How well do first-principles methods describe h-BN?

C12. Calculations give 206.9 GPa with DFT-LDA, 203 GPa with r2SCAN+rVV10, 200.4 GPa with rev-vdW-DF2 and 240 GPa with GFN1-xTB (tight binding). Experiment gives 150 GPa (hexagonal), 169 GPa (single crystal, 300 K) and 130 GPa (hexagonal, highly oriented pyrolytic).

Lattice constant a. Calculations give 2.516 Å with rVV10, 2.501 Å with r2SCAN+rVV10 and 2.512 Å with rev-vdW-DF2. Experiment gives 2.51 Å (hexagonal, 293 K).

Electron mobility at 300 K. Calculations give 51.82 cm²/(V s) with PBEsol on HSE06 bands + spin-orbit coupling. In the lab it is 50 cm²/(V s) (hexagonal).